{"formula": "Cl4 Pd1", "sg": "I41md", "xc": "r2SCAN+SOC", "volume [Å³/atom]": 22.9}
{"formula": "ordered Zr0.75Hf0.25Zn", "sg": "P4/mmm", "xc": "GGA-PBEsol", "bulk modulus [GPa]": 121}
{"formula": "hexagonal PdTe", "case": "-2.25% strain applied along the [0001] axis", "xc": "HISS", "calculated band gap [eV]": 0.00, "lab value": "unstrained PdTe (P63/mmc): band gap = 0 eV (a metal, no gap)"}
{"formula": "Ga3 In3 P4 Sb2", "sg": "Cm", "xc": "GGA-PBEsol", "volume [Å³/atom]": 25.2}
{"formula": "1T-SnSe2", "xc": "rev-vdW-DF2", "lowest optical phonon at the zone centre (negative if imaginary) [cm⁻¹]": 119.5, "mean lattice thermal conductivity at 300 K [W/(m K)]": 4.832, "lattice thermal conductivity across the c axis at 300 K [W/(m K)]": 6.823, "lattice thermal conductivity along the c axis at 300 K [W/(m K)]": 0.850, "mean lattice thermal conductivity at 300 K with a single isotope of each element [W/(m K)]": 4.908, "lab value": "thermal conductivity = 0.9 W/(m K) (single crystal, along c, 300 K, laser flash), thermal conductivity = 6.9 W/(m K) (single crystal, in the basal plane, 300 K, laser flash)"}
{"formula": "Br1 Se2", "sg": "C2/m", "xc": "PET-MAD-S 1.6+D3(BJ) (machine-learned potential)", "volume [Å³/atom]": 28.0}
{"formula": "O4 Sb1 V1", "sg": "C2", "xc": "r²SCAN", "remark": "doubtful: two programs disagree under PBEsol", "lattice constant a [Å]": 7.932}
{"formula": "La2Mn2O3S2", "sg": "I4/mmm", "xc": "WC", "remark": "not the ground state; doubtful: it includes the strain energy of another functional's geometry", "energy of formation [eV/atom]": -2.27}
{"formula": "Ag3 As2 K3", "sg": "R-3m", "xc": "LDA", "volume [Å³/atom]": 25.3, "lab value": "volume = 27.64 Å³/atom (diffraction)"}
{"formula": "Ge1 Ti1 Zr1", "sg": "P4/nmm", "xc": "r2SCAN+D3(BJ)", "volume [Å³/atom]": 17.8}
{"formula": "Mg3 Pb1 Se4", "sg": "Pmmm", "xc": "GGA-PBEsol", "calculated band gap [eV]": 0.36}
{"formula": "MnFe2", "sg": "Cmcm", "case": "+1.2% biaxial strain in the (100) plane", "xc": "r²SCAN", "remark": "without LO-TO splitting", "top optical phonon [cm-1]": 306}
{"formula": "AlAs", "sg": "P42/mnm", "xc": "HSE", "calculated smallest direct gap [eV]": 2.294, "lab value": "AlAs (F-43m): smallest direct gap = 3.13 eV (Γ point)"}
{"formula": "C1 N3 Nb2 Ta2", "sg": "P3m1", "xc": "HSE", "calculated band gap [eV]": 0.00}
{"formula": "Ge2 Ru2 Sc1 Sr1", "sg": "P4mm", "xc": "AM05", "energy of formation [eV/atom]": -0.52}
{"formula": "CaAuO2", "sg": "C2/m", "xc": "SCAN0", "calculated band gap [eV]": 3.16}